Calculated properties

Crystal & Space group & System & experimental value & Method & Remark & Result \\
\hline
Al$_2$AsSb & R3m, rhombohedral & -1.5% biaxial strain in the (0001) plane & - & PBE & - & computed band gap 0.42 eV \\
wurtzite GaN & P63mc & - & highest zone-centre phonon 692 cm⁻¹ (300 K, inelastic x-ray scattering) & LDA & without LO-TO splitting & highest zone-center phonon 699 cm⁻¹ \\
PbTiO$_2$Te & P4/mmm, tetragonal & - & - & PBEsol & - & volume 18.1 Å³ per atom \\
TiSiN$_2$O & P2$_1$, monoclinic & +1.5% biaxial strain in the (001) plane & - & PET-OMat-S (machine-learned potential) & - & volume 14.4 Å³ per atom \\